Simulation summary

With SevenNet-0 (machine-learned potential), we obtain for ordered K0.5Na0.5TaO3 [P4/mmm, No. 123] ((110) biaxial strain, ε = +1.2%) a volume per atom of 13.1 Å³ per atom.
Calculations on ordered Si0.125Ge0.875 [P-43m, No. 215] ((001) biaxial strain, ε = -1%) with GFN1-xTB (tight binding) yield a volume per atom of 23.8 Å³ per atom.
With GGA-PBEsol, we obtain for ZrNb3Al2C2 [P3m1] a volume per atom of 14.9 Å³ per atom.
Calculations on sinoite (Si2N2O) ((001) biaxial strain, ε = -0.8%) with PBEsol+D3(BJ) yield a volume per atom of 11.6 Å³ per atom. In experiments on unstrained Si2N2O (Cmc21), the volume is 11.76 Å³/atom (diffraction).
With GGA-PBEsol, we obtain for chromium titanium niobium nitride (CrTiNbN3) [P-3m1, No. 164] (uniaxial [0001] strain of +2.4%) a volume per atom of 9.5 Å³ per atom.
Calculations on B2NP [P-6m2, No. 187] (pressure: 4.5 GPa) with DFT-LDA yield a volume per atom of 11.4 Å³ per atom.
With MEAM (force field), we obtain for wurtzite AlN [P63mc, No. 186] ((10-10) biaxial strain, ε = +0.8%) a volume per atom of 10.5 Å³ per atom. Experimentally, unstrained AlN (P63mc) has a volume of 10.43 Å³/atom (diffraction).
With GGA-PBEsol, we obtain for CuAu-ordered Al0.5In0.5As (uniaxial [110] strain of +0.8%) a volume per atom of 25.4 Å³ per atom.